Simulation summary

Zr2S3Te [P3m1] by rVV10 → V/N 25.1 Å³/atom
B₆ScTi₂ [#191] by PBEsol → V/N 8.8 Å³/atom
15R-silicon carbide [#160], uniaxial [112̄0] strain of -1.6% by HSE06 → lowest ω_opt(Γ) (< 0 if imaginary) 168.0 cm⁻¹
TaW4Ru [Cmm2] by PBEsol → electronic DOS in a window of about ±0.2 eV centered on the Fermi energy 0.819 states/eV per atom, directionally averaged bare plasma frequency 5.166 eV, (ρλ)_avg over directions 9.862 10⁻¹⁶ Ω m²
monoclinic gallium telluride by LDA → V/N 29.0 Å³/atom; vs measured: volume = 29.94 Å³/atom (diffraction)
C₂InKO₆ [#148], biaxially strained by +1.6% in the (0001) plane, cell otherwise fixed by PBEsol → strain energy 3.261 meV per atom, avg. in-plane stress (+ = tension) 2.397 GPa
AlInN₄Sc₂ [#166] by PBEsol (remark: without LO-TO splitting) → highest phonon wavenumber at q = 0 (without LO–TO splitting) 672 cm⁻¹
In2SiGeO7 [P21] by PBEsol → formation energy per atom -1.99 eV per atom
CrTa₂V₃ [#166] by LDA (remark: doubtful: the average over energy may be far from the value at the Fermi level itself, and can even change the other way) → electronic DOS in a window of about ±0.2 eV centered on the Fermi energy 0.715 states/eV per atom
CsGaCdBr6 [P312] by LDA → calculated band gap 2.45 eV
AlRbTe₂ [#15] by r2SCAN → effective mass of electrons 0.75 m0
AlIn₂N₃ [#164], pressure: 9 GPa by PBEsol (remark: without LO-TO splitting) → highest phonon wavenumber at q = 0 (without LO–TO splitting) 639 cm⁻¹
ordered NiGa₀.₅Al₀.₅ [#194] by PBEsol → electronic DOS in a window of about ±0.2 eV centered on the Fermi energy 0.448 states/eV per atom, energy difference ΔE with respect to the Fm3̄m phase 45.03 meV per atom
CdCo₂Sc [#12] by rev-vdW-DF2 → calculated band gap 0.00 eV
CaGeTe₂ [#6] by optB86b-vdW → V/N 30.2 Å³/atom
InIr₂Sc [#123] by rMS-RPBEl → electronic DOS in a window of about ±0.2 eV centered on the Fermi energy 0.197 states/eV per atom, average band velocity magnitude at EF 5.836 10⁵ m/s